DFT results

Compound, Space group, System, measured, Method, Remark, Result
CdCuAgSiSe₄, #82, +2.4% uniaxial strain along [110], -, hybrid DFT (HSE06), -, "calculated smallest direct gap 1.290 eV; energy relative to the unstrained cell 2.595 meV/atom; uniaxial stress, positive in tension 1.432 GPa"
ReBa₂H₇, #8, +1.6% biaxial strain in the (001) plane, -, DFT (r2SCAN), -, lowest optical phonon at the zone centre (negative if imaginary) -71.06 cm⁻¹; mean electronic relative permittivity 4.160; long-wavelength refractive index (mean over directions) 2.040
V2Ag3Zn, P4/mmm, -, -, optB88-vdW, not the ground state; doubtful, density of states within about 0.2 eV of the Fermi level 1.122 states/eV per atom
Sr4SnAs, Cmcm, -, -, PET-OMAD-S (machine-learned potential), -, formation energy -0.7 eV per atom
Al₃Ga₂N₅, #160, "-3.6% biaxial strain in the (0001) plane, other dimensions held", "Al3Ga2N5 (alloy, P63mc): band gap 5.0 eV (film, 10 K, band-edge photoluminescence peak)", evGW0@r²SCAN, -, calculated smallest direct gap 5.041 eV
GaInZnSe₂STe, #1, -, -, DFT (r2SCAN), -, electron effective mass 0.17 electron masses
Sc₂Sr₂O₅, #12, at 5 GPa, -, mBJ, -, calculated band gap 4.8 eV
TaW2B6, R-3m, -1.5% uniaxial strain along [11-20], -, DFT (PBEsol), -, calculated band gap 0.0 eV